Calculated properties

Crystal	Symmetry	System	Theory	Remark	Result	experiment
monoclinic W₂Nb₃	C2/m	in the V₃W₂ lattice	LDA	-	density of states within about 0.2 eV of the Fermi energy 0.491 states/eV per atom	-
trigonal Al₅Ni₄Co	P3m1	external pressure of 8 GPa	HSE06	-	density of states within about 0.2 eV of the Fermi energy 0.306 states/eV per atom; spin polarisation near the Fermi level -14.24 %; maximum local spin moment 1.769 μ_B	-
tetragonal AuRuZr₄	P4/mmm	-	WC	-	density of states within about 0.2 eV of the Fermi energy 0.625 states/eV per atom	-
monoclinic Ir₂Co₅	C2/m	-	PBEsol	-	density of states within about 0.2 eV of the Fermi energy 1.589 states/eV per atom; spin polarisation near the Fermi level 0.59 %; maximum local spin moment 0.978 μ_B	-
monoclinic SnCu₃In₂Sb₃	Cm	uniaxially strained by +3% along [010]	PBEsol	doubtful	density of states within about 0.2 eV of the Fermi energy 0.441 states/eV per atom; strain energy per atom 1.516 meV atom⁻¹	-
Mg4GaSn5	P4/mmm	+3% uniaxial strain along [110], other dimensions held	r²SCAN	-	density of states within about 0.2 eV of the Fermi energy 0.414 states/eV per atom; strain energy per atom 3.763 meV atom⁻¹; uniaxial stress (+ tensile, − compressive) 1.699 GPa	-
monoclinic Pt₂CoFe₃	P2/m	(010)-plane biaxial strain: -2.4%	PBEsol	-	density of states within about 0.2 eV of the Fermi energy 0.574 states/eV per atom; spin polarisation near the Fermi level -38.58 %; maximum local spin moment 2.778 μ_B; direction-averaged in-plane stress σip (positive for tension) -9.699 GPa	-
trigonal WTiS₂Se₂	P3̄m1	-	rev-vdW-DF2	-	density of states within about 0.2 eV of the Fermi energy 0.331 states/eV per atom; G_Hill 35.68 GPa; Hill Young's modulus EH 86.32 GPa; c11 159.2 GPa; c12 20.41 GPa; c13 21.22 GPa	-
cubic MnCrV₂	Fm3̄m	-	r²SCAN	-	density of states within about 0.2 eV of the Fermi energy 0.626 states/eV per atom; Fermi-surface average of vF 4.483 10⁵ m/s; G_Hill 105.4 GPa; Hill Young's modulus EH 277.0 GPa; c11 477.2 GPa; c12 133.8 GPa	-
rhombohedral WSiC₂	R3m	-	r²SCAN	-	density of states within about 0.2 eV of the Fermi energy 0.391 states/eV per atom; Fermi-surface average of vF 3.486 10⁵ m/s	-
tetragonal Al₃InRh₄	P4/mmm	-	PBEsol	-	density of states within about 0.2 eV of the Fermi energy 0.324 states/eV per atom	-
MnFe2Pt2Pd	P4/mmm	-	revTPSS	-	density of states within about 0.2 eV of the Fermi energy 0.652 states/eV per atom; spin polarisation near the Fermi level -45.38 %; maximum local spin moment 3.727 μ_B	-
stannite SnMnCu₂S₄	I4̄2m	-	WC	-	density of states within about 0.2 eV of the Fermi energy 0.164 states/eV per atom; spin polarisation near the Fermi level 26.85 %; maximum local spin moment 3.871 μ_B	ordered moment 4.28 μB (single crystal, for Mn, 2 K, single-crystal neutron diffraction)
orthorhombic Al₂RhNi	Imm2	in the NiAgAl₂ lattice	LDA	-	density of states within about 0.2 eV of the Fermi energy 0.660 states/eV per atom; Fermi-surface average of vF 3.725 10⁵ m/s	-
orthorhombic Sc₄Sb₃Se	Pmm2	-	r²SCAN	-	density of states within about 0.2 eV of the Fermi energy 0.400 states/eV per atom	-
monoclinic LiS₈	Cm	-	HSE06	doubtful: the average over energy may be far from the value at the Fermi level itself, and can even change the other way	density of states within about 0.2 eV of the Fermi energy 0.131 states/eV per atom	-
LuPb	I41/amd	on the lattice of UPb	LDA	-	density of states within about 0.2 eV of the Fermi energy 0.399 states/eV per atom; Fermi-surface average of vF 4.682 10⁵ m/s	-
Ti2C	P-3m1	-	PBEsol	-	density of states within about 0.2 eV of the Fermi energy 0.760 states/eV per atom; Fermi-surface average of vF 2.472 10⁵ m/s; G_Hill 64.45 GPa; Hill Young's modulus EH 167.8 GPa; c11 351.5 GPa; c12 60.62 GPa	-
tetragonal Al₄Fe₃Mn	P4/mmm	-	LDA	-	density of states within about 0.2 eV of the Fermi energy 1.002 states/eV per atom; spin polarisation near the Fermi level -49.12 %; G_Hill 113.7 GPa; Hill Young's modulus EH 285.4 GPa; c11 300.0 GPa; c12 137.4 GPa	-
Co4CuAg	P4/mmm	-	PBEsol	-	density of states within about 0.2 eV of the Fermi energy 0.856 states/eV per atom; spin polarisation near the Fermi level -59.25 %; maximum local spin moment 1.586 μ_B	-
cubic PbCu₇	Fm3̄m	-	LDA	-	density of states within about 0.2 eV of the Fermi energy 0.300 states/eV per atom	-
trigonal Al₆CuAgCo₂	P3m1	external pressure of 12 GPa	LDA	-	density of states within about 0.2 eV of the Fermi energy 0.336 states/eV per atom	-
YHf2N3	I4/mmm	-	PBEsol	-	density of states within about 0.2 eV of the Fermi energy 0.236 states/eV per atom	-
hexagonal GaInNb₄C₂	P6̄m2	(0001)-plane biaxial strain: -2.4%	optB88-vdW	-	density of states within about 0.2 eV of the Fermi energy 0.443 states/eV per atom	-